Calculated properties

With DFT (LDA), we obtain for W2RuCo5 (space group Amm2) (+1.5% uniaxial strain along [010]) a calculated band gap of 0.00 eV.

Calculations on Ag2TiS3 (space group Cmc21) (on the lattice of Ag2GeS3) with DFT (r2SCAN) yield a mean distance to the nearest neighbour of 2.333 Å and a mean distance from the Ti site to its 4 nearest neighbours of 2.281 Å.

With DFT (r2SCAN), we obtain for Cs₂LiNF₆ (space group Fm3̄m) a mean electron mass of 1.90 electron masses.

With optPBE-vdW, we obtain for WPtNi₂Ge₂ (space group P4mm) a density of states within about 0.2 eV of the Fermi level of 0.687 states/eV per atom.

Calculations on AgPd₇Al₈ (space group Cm) with DFT (r2SCAN) yield a density of 7.155 g/cm³, a mean distance to the nearest neighbour of 2.535 Å, a lattice constant a of 12.07 Å, a lattice constant b of 6.181 Å, a lattice constant c of 8.974 Å and a β of the conventional cell of 132.2 °.

Calculations on B2 PdCu (space group Pm-3m) with DFT (LDA) yield a bulk modulus of 205 GPa.

With DFT (PBEsol), we obtain for CeFeSi₂ (space group Cmcm) a density of states within about 0.2 eV of the Fermi level of 1.231 states/eV per atom.

With LAK, we obtain for HfIr₅Sn₄ (space group P4/mmm) (in the HfIr₅Al₄ lattice) a density of states within about 0.2 eV of the Fermi level of 0.706 states/eV per atom.

With DFT (PBEsol), we obtain for B₂Sc₃N₄P (space group I4̄m2) a lowest optical phonon at the zone centre (negative if imaginary) of -353.4 cm⁻¹.

Calculations on a sheet of GeBiSbS4 with hybrid DFT (HSE06) yield an energy of formation of -0.17 eV per atom.

Calculations on BaMoPO6 (space group P312) with vdW-DF-cx yield a volume of 13.7 Å³ per atom.

With LAK, we obtain for TaMoAsBi (space group Imm2) a density of states within about 0.2 eV of the Fermi level of 0.623 states/eV per atom and a mean Fermi velocity of 4.010 10⁵ m/s.

In experiments on unstrained Tl2O (R-3m), the volume is 22.51 Å³/atom (diffraction). Calculations on Tl2O (space group R-3m) (+0.75% uniaxial strain along [11-20]) with DFT (LDA) yield a volume of 21.6 Å³ per atom.

With DFT (r2SCAN), we obtain for Cu₂TiSe₂Te (space group Imm2) (biaxially strained by -3% in the (001) plane) a volume of 22.9 Å³ per atom.

Calculations on Ag₆Au₂In (space group Immm) with hybrid DFT (HSE06) yield a volume of 18.0 Å³ per atom.

Calculations on NpPt (space group Cmcm) (biaxially strained by +3% in the (001) plane) with optB88-vdW+SOC yield a calculated band gap of 0.00 eV.